Compound, Symmetry, Case, Theory, Remark, Result, measured
Pd3Mn, R-3m, -, PBEsol, -, DOS near E_F (about ±0.4 eV) 1.029 states/eV per atom; spin polarisation near the Fermi level 14.40 %; max. atomic spin moment m_s 3.909 μB, "Pd3Mn (tetragonal, I4/mmm): ordered moment = 4.1 μB (for Mn, 77 K)"
Ag2Ru5, I4/mmm, -, HSE06, -, calculated band gap 0.0 eV, -
MgSr2S3, P-3m1, -, PBEsol, -, θ_D^el 358.5 K, -
HgZnPt2Hf2, C2/m, under biaxial strain of +0.8% in the (001) plane, r²SCAN, -, lowest zone-center optical phonon frequency (negative if imaginary) 51.28 cm⁻¹, -
NiCo3Rh2Ti2, Fmmm, [001] axis strained uniaxially by +2.4%, r²SCAN, -, calculated band gap 0.0 eV, -
AlInSe2Te, Cm, under biaxial strain of +0.8% in the (001) plane, rVV10, -, mean atomic volume 27 Å³/atom, -
SnInAu, P42/mmc, -, HSE06, doubtful: it includes the strain energy of another functional's geometry, E_f -0.2 eV atom⁻¹, -
GaInSc2N4, R3m, -, PET-OMat-S (machine-learned potential), -, E_f -0.9 eV atom⁻¹, -
SnHgF6, R-3, -, PBEsol, doubtful: two programs disagree under PBEsol, linear birefringence (e-ray index minus o-ray index) 0.035, -
zinc-blende GaN, F-43m, -1.2% biaxial strain in the (110) plane, Stillinger-Weber (force field), -, strain energy 4.075 meV per atom; mean in-plane stress σ_∥ (positive = tensile) -4.680 GPa, -
ZrHfS4, P-3m1, -, LDA, -, calculated minimum direct energy gap 1.284 eV, -
TaWMoSi6, Fmm2, -, PBEsol, -, DOS near E_F (about ±0.2 eV) 0.279 states/eV per atom; G_H 168.8 GPa; Young's modulus E in the Hill approximation 400.8 GPa; ν (Hill average) 0.187; longitudinal wave speed c_L in a polycrystal 7.184 km s⁻¹; v_t (polycrystal) 4.458 km s⁻¹, -
SnCdAg2SSe3, Cm, -, r2SCAN+D3(BJ), doubtful: it includes the strain energy of another functional's geometry, E_f -0.4 eV atom⁻¹, -
In4B3Sb3As4, R3m, -, MS1, -, DOS near E_F (about ±0.4 eV) 0.294 states/eV per atom, -
hexagonal lanthanum oxide, P-3m1, [11-20] axis strained uniaxially by +3%, optB88-vdW, -, calculated band gap 3.8 eV, "unstrained La2O3 (P-3m1): band gap = 5.4 eV (single crystal, optical absorption edge)"
Y4PSbBi2, P2/m, -, r²SCAN, -, calculated band gap 0.0 eV, -